Simulation summary

potassium cadmium trichloride [R-3m]
functional: HSE06 hybrid DFT
calculated Eg (direct): 4.81 eV

Al2Br5TeTl [P-1]
functional: HSEsol
calculated band gap: 4.46 eV

Ca3MgSi2O8 [P21/c]
functional: r2SCAN meta-GGA
ε∞ (r2SCAN): 3.03

Co2O3 [R-3c]
functional: HSE06 hybrid DFT
calculated Eg (direct): 3.74 eV

lithium ytterbium arsenide Li4YbAs2 [R-3m]
functional: DFT (PBEsol)
density: 4.89 g/cc
electronic DOS g(EF): 0.56 per eV per atom

SrTiF6 [Fm-3m]
functional: r2SCAN meta-GGA
total magnetic moment per atom: 0.00 Bohr magnetons per atom

gallium aluminum arsenide Ga3Al2As5 [C2]
functional: r2SCAN meta-GGA
formation enthalpy: -0.52 eV per atom

barium hexafluoropalladate [R-3m]
functional: r²SCAN+rVV10
incompressibility: 63 GPa

intermetallic Sr6NiGaSn [Immm]
functional: DFT (PBE)
V/N: 36.3 Å³ per atom

FeNiSi2 [Fm-3m], no spin
functional: r2SCAN meta-GGA
density: 6.70 g/cc
cohesive energy of the solid: 4.79 eV per atom
electronic DOS g(EF): 1.00 per eV per atom

B2C2N [I41/amd]
functional: r2SCAN meta-GGA
density: 3.24 g/cc
energy above the lowest-energy combination of other phases: 197 meV atom⁻¹
cohesive energy of the solid: 6.87 eV per atom
electronic DOS g(EF): 0.08 per eV per atom

intermetallic Gd2OsIn8 [P4/mmm]
functional: r2SCAN meta-GGA
density: 9.04 g/cc
energy above the lowest-energy combination of other phases: 26 meV atom⁻¹
cohesive energy of the solid: 3.59 eV per atom
electronic DOS g(EF): 0.36 per eV per atom

CCa2N2Te [C2/m]
functional: r2SCAN meta-GGA
density: 3.34 g/cc
energy above the lowest-energy combination of other phases: 42 meV atom⁻¹
cohesive energy of the solid: 5.22 eV per atom

hafnium tantalum oxide Hf4Ta2O13 [P1]
functional: HSE06 hybrid DFT
calculated Eg (direct): 4.95 eV
density: 10.72 g/cc
energy above the lowest-energy combination of other phases: 18 meV atom⁻¹

scandium nickel germanide Sc2NiGe [Pnma]
functional: DFT (PBE)
total magnetic moment per atom: 0.00 Bohr magnetons per atom

intermetallic Pt2Zn3Al [Cmmm]
functional: r2SCAN meta-GGA
elastic shear modulus: 48 GPa
tensile modulus: 128 GPa

ZrMnSn [P-62m]
functional: r2SCAN meta-GGA
V/N: 20.2 Å³ per atom

Cl2O6Te5Th6 [I4mm]
functional: r²SCAN+rVV10
V/N: 21.8 Å³ per atom

Cl3LaTe2Th [Cmcm]
functional: r²SCAN+rVV10
energy above the lowest-energy combination of other phases: 21 meV atom⁻¹

Ag2GeTe3 [Cc], gap: HSE06, wavelength: 589, thickness: 500
functional: r²SCAN+rVV10 with independent particles and HSE06's gap, at long wavelengths
n(0) (IPA): 3.87
long-wavelength birefringence in the independent-particle approximation: 0.318

K2(H2SO4)(HSO4)2 [Fdd2]
functional: G0W0 with the Bethe-Salpeter equation (from r²SCAN)
calculated G0W0+BSE optical gap: 8.09 eV
lowest G₀W₀-BSE excitation energy at Q = 0: 8.09 eV
calculated exciton binding energy included in the optical gap: 1.47 eV

intermetallic NiIn2Sn [P-3m1]
functional: r2SCAN meta-GGA
formation enthalpy: -0.11 eV per atom

PbTaS3 [Pma2]
functional: r²SCAN+rVV10
remark: the magnetic order is undecided
largest atom-resolved magnetic moment: 0.10 μB
volume magnetization μ0M: 0.01 T
absolute spin polarisation at the Fermi level: 2 %
ferromagnetic stabilization energy relative to the lowest competing magnetic order: 3 meV per magnetic atom

europium germanide Eu3Ge2 [P4/mbm]
functional: DFT (PBE)
formation enthalpy: -0.64 eV per atom

lithium zinc silicate [I-42m], non-spin-polarized
functional: r²SCAN+U
density: 3.56 g/cc

rubidium magnesium zinc fluoride Rb2MgZnF6 [Fm-3m]
functional: r2SCAN meta-GGA
formation enthalpy: -3.18 eV per atom

tungsten manganese boride W2MnB2 [P4/mbm]
functional: DFT (PBE)
V/N: 10.7 Å³ per atom
measured: volume 10.58 Å³/atom (diffraction)

intermetallic Ca4Y8Co5Bi [Immm]
functional: r2SCAN meta-GGA
calculated band gap: 0.00 eV

lithium silver iodide Li4AgI5 [I-4]
functional: r²SCAN+rVV10
density: 3.94 g/cc
energy above the lowest-energy combination of other phases: 7 meV atom⁻¹
cohesive energy of the solid: 2.83 eV per atom

cubic potassium silicofluoride [Fm-3m]
functional: an optimally tuned hybrid (PBE-based)
calculated smallest vertical gap minus fundamental gap at the optimally tuned hybrid level: 0.00 eV
tuned short-range exact-exchange mixing parameter: 49.7 %
⟨r²⟩ − ⟨r⟩² of the Wannier function used for tuning: 3.37 Å²

Cr2O8SbV [Imm2]
functional: DFT (PBE)
formation enthalpy: -1.87 eV per atom

bismuth manganese fluoride BiMnF8 [Imm2]
functional: r²SCAN+U+rVV10
density: 5.13 g/cc
energy above the lowest-energy combination of other phases: 94 meV atom⁻¹